First-principles data

BaCoIrO6 (space group P312) / mBEEF / E_f: -1.54 eV/atom
AlAuCsF6 (space group C2) / r²SCAN / density of states within about 0.2 eV of the Fermi energy: 0.609 states/eV per atom
AlRh2Ta (space group P4/mmm), same cell size and shape as WRh2Al / OFR2 / density of states within about 0.2 eV of the Fermi energy: 0.455 states/eV per atom / average electron speed at the Fermi level: 6.473 10⁵ m/s
L12 MnNi3, +1% strain applied along the [001] axis / HSE / lowest zone-center optical phonon frequency (negative if imaginary): 203.6 1/cm
CsLiSe2Zn (space group I-4m2) / HSE / calculated band gap: 2.99 eV
Rb2PdH2 (space group I4/mmm) / MACE-MPA-0 (machine-learned potential) / V/N: 23.9 Å^3/atom
AgN2SiTi4 (space group P-6m2) / HSE / calculated band gap: 0.00 eV
Ga2InLaPd (space group I-4m2) / BEEF-vdW / E_f: -0.61 eV/atom
ordered Hf0.25Zr0.75S0.75Se1.25 (space group P3m1) / rVV10 / compression modulus: 37 GPa
BiRbSr (space group P4/nmm) / rSCAN / V/N: 48.6 Å^3/atom
Cu3Ni2Zn (space group P6/mmm) / WC / density of states within about 0.2 eV of the Fermi energy: 0.499 states/eV per atom
wurtzite zinc sulphide, uniaxial ε_[1-100] = +2.25%, ε_⊥ = 0 / HSE / calculated band gap: 3.17 eV [measured: unstrained ZnS (2H, P63mc): band gap 3.91 eV (2 K, gap at Gamma)]
ordered RuCuZn1.5Cd0.5 (space group Fmmm), -1% isotropic strain within the (001) plane / GGA-PBEsol / lowest zone-center optical phonon frequency (negative if imaginary): 61.80 1/cm
manganese(II) oxide (space group R3m) / HSE / V/N: 13.2 Å^3/atom [measured: MnO (Fm-3m): volume 10.97 Å³/atom (diffraction)]
Sb2Sc3Te (space group P-3m1) / SevenNet-0 (machine-learned potential) / compression modulus: 56 GPa
CaIr2PbSi (space group I4mm), same cell size and shape as CaIr2SiGe / HSE / density of states within about 0.2 eV of the Fermi energy: 0.208 states/eV per atom